First-principles data

Sc3Ti2Ga4 [P63/mcm] by PBE => largest atomic moment 0.79 μB, magnetisation 0.18 T, size of the spin polarisation at Fermi level 6 %, lead of parallel spins over the best other order 9 meV per magnetic atom
tetragonal zircon BVO [I41/amd, No. 141] by PBE => net magnetic moment 0.00 μB/atom
cesium auride [Cmcm, No. 63] by PBE => volume 42.1 Å³/atom; vs experimental value: CsAu (Pm-3m): volume 38.60 Å³/atom (293 K, diffraction)
rubidium ferrate [P-3m1, No. 164] by r2SCAN+U => largest atomic moment 1.43 μB, magnetisation 0.00 T, lead of parallel spins over the best other order -1 meV per magnetic atom